{"compound": "PdSm2O4", "space_group": "Cmce", "method": "r²SCAN", "V/N [Å³ per atom]": 13.9}
{"compound": "BiIrTh", "space_group": "F-43m", "method": "r²SCAN", "V/N [Å³ per atom]": 26.5}
{"compound": "SnTi2N", "space_group": "P63/mmc", "method": "r²SCAN", "V/N [Å³ per atom]": 14.5}
{"compound": "Ga3Ni2Eu", "space_group": "P6/mmm", "method": "r²SCAN", "V/N [Å³ per atom]": 16.1}
{"compound": "MgCu2SiS4", "space_group": "I-42m", "method": "r2SCAN+rVV10", "V/N [Å³ per atom]": 18.4, "experiment": "MgCu2SiS4 (Pmn21): volume 18.83 Å³/atom (293 K, diffraction)"}
{"compound": "Ga2Ca3O6", "space_group": "I4/mmm", "method": "HSE06", "V/N [Å³ per atom]": 12.2}
{"compound": "Zr2NbH6", "space_group": "I4/mmm", "method": "r²SCAN", "V/N [Å³ per atom]": 8.7}
{"compound": "Pt5Th3", "space_group": "P-62m", "method": "r²SCAN", "V/N [Å³ per atom]": 22.0}
{"compound": "HfCa2O4", "space_group": "Pbam", "method": "r²SCAN", "V/N [Å³ per atom]": 13.1}
{"compound": "V3Zn2O8", "space_group": "P63mc", "method": "r2SCAN+U", "V/N [Å³ per atom]": 10.5}
{"compound": "VBi2O5", "space_group": "C2/c", "method": "r2SCAN+U", "V/N [Å³ per atom]": 15.1}
{"compound": "ordered ZnTe0.2Se0.8", "space_group": "I-4", "method": "r2SCAN+rVV10", "V/N [Å³ per atom]": 23.5}
{"compound": "BaSbF5", "space_group": "Pbcm", "method": "r²SCAN", "V/N [Å³ per atom]": 17.6, "experiment": "volume 17.44 Å³/atom (diffraction)"}
{"compound": "Tc2Th2C3", "space_group": "C2/m", "method": "r²SCAN", "V/N [Å³ per atom]": 15.4}
{"compound": "Sc2Th", "space_group": "R-3m", "method": "r²SCAN", "V/N [Å³ per atom]": 27.1}
{"compound": "niobium monoboride (NbB)", "space_group": "Fmmm", "system": "treated as non-magnetic", "method": "r²SCAN", "V/N [Å³ per atom]": 11.8, "experiment": "NbB (Cmcm): volume 11.39 Å³/atom (diffraction)"}
{"compound": "Al2Ca5Sb6", "space_group": "Pbam", "method": "r2SCAN+rVV10", "V/N [Å³ per atom]": 28.9}
{"compound": "VZrSi", "space_group": "P4/nmm", "method": "r²SCAN", "V/N [Å³ per atom]": 16.3, "experiment": "volume 16.41 Å³/atom (diffraction)"}
{"compound": "Sn2Te3", "space_group": "R-3m", "method": "r2SCAN+rVV10", "V/N [Å³ per atom]": 31.8}
{"compound": "AgAl3As2Te2", "space_group": "P-4m2", "method": "r²SCAN", "V/N [Å³ per atom]": 26.6}
{"compound": "Pb2Rb2O3", "space_group": "I213", "method": "r2SCAN+rVV10", "V/N [Å³ per atom]": 23.2}
{"compound": "indium arsenide (InAs)", "method": "r2SCAN+rVV10", "V/N [Å³ per atom]": 28.1, "experiment": "volume 27.79 Å³/atom (diffraction)"}
{"compound": "Ra6Ca7H26", "space_group": "C2/m", "method": "r²SCAN", "V/N [Å³ per atom]": 17.3}
{"compound": "BeSiAsP", "space_group": "Cc", "method": "r2SCAN+rVV10", "V/N [Å³ per atom]": 17.6}